DFT results

When Cd5S2SeTe2 (I-4m2) (+2.4% uniaxial strain along [001]) is calculated with HSE06+D3(BJ), the calculated E_g (direct) is 1.146 eV.

Measurements on TiO2 (anatase, I41/amd) find a smallest direct gap of 3.98 eV (experiment quoted from earlier work). When TiO2-II (Pbcn) is calculated with HSEsol, the calculated E_g (direct) is 4.134 eV.

When MgN2Sn (alloy, Fm-3m) is measured, the band gap is 2.3 eV. When trigonal MgN₂Sn (P3m1, No. 156) is calculated with HSE06, the calculated E_g (direct) is 0.570 eV.

Experiment gives Cd0.5Zn0.5S0.5Se0.5 (wurtzite, P63mc) a band gap of 2.43 eV (film, 300 K, optical transmission). We ran HSE06+D3(BJ) on trigonal ordered Cd₀.₅Zn₀.₅S₀.₅Se₀.₅ (P3m1, No. 156) and found that its calculated E_g (direct) is 1.901 eV.